compound	symmetry	system	theory	remark	V/N [Å^3/atom]	experiment
Pb6S5	C2/m	+2% biaxial strain in the (001) plane	PBEsol	-	27.1	-
wurtzite beryllium telluride	-	(0001) in-plane biaxial strain of +1.2%	SCAN+rVV10	-	22.8	-
ordered Rb0.5Li0.5AgTe	P-3m1	-	HSE06	-	28.3	-
In2Ti2O7	C2/m	(001) in-plane biaxial strain of -1%	CAM-B3LYP+SOC	-	13.5	-
In2Al5P3As4	R3m	-1.5% [0001] uniaxial strain	PBEsol	-	23.0	-
ordered LiMg0.5Zn0.5As	P-4m2	(2,2) superlattice	r2SCAN	-	18.3	-
LiLuZn	P-62m	-	PBEsol	-	19.3	-
ordered ZrTe0.5Se0.5	Imma	-	r2SCAN+D3(BJ)-ATM	-	23.8	-
sodium tetraiodoindate (NaInI4)	I-4	-	PBEsol	doubtful: it relaxed to a cell whose proportions differ from the given one's by over 8%	47.2	NaInI4 (P21/c): volume 42.34 Å³/atom (diffraction)
Ti4IrZn3	P4/mmm	-	BEEF-vdW	-	15.5	-
platinum(II) sulfate (PtSO4)	I-4	-	PET-MAD-S 1.6 (machine-learned potential)	-	12.1	-
ordered In0.2Al0.8P0.2As0.8	R3m	(0001) in-plane biaxial strain of +3%	PET-OMat-S+D3(BJ) (machine-learned potential)	-	24.3	-
Cs2GeF2Cl4	I4/mmm	-	PBEsol	-	27.6	-
CsRbCaThSe4	P2/m	-	r2SCAN+rVV10	-	33.3	-
HgTe	P42/mnm	+1.5% biaxial strain in the (001) plane	PBEsol+D3(BJ)	-	35.8	unstrained HgTe (F-43m): volume 33.85 Å³/atom (diffraction)
ordered In0.5Ga0.5Te	P3m1	(0001) in-plane biaxial strain of -1.2%	PET-OMat-S+D3(BJ) (machine-learned potential)	-	31.9	-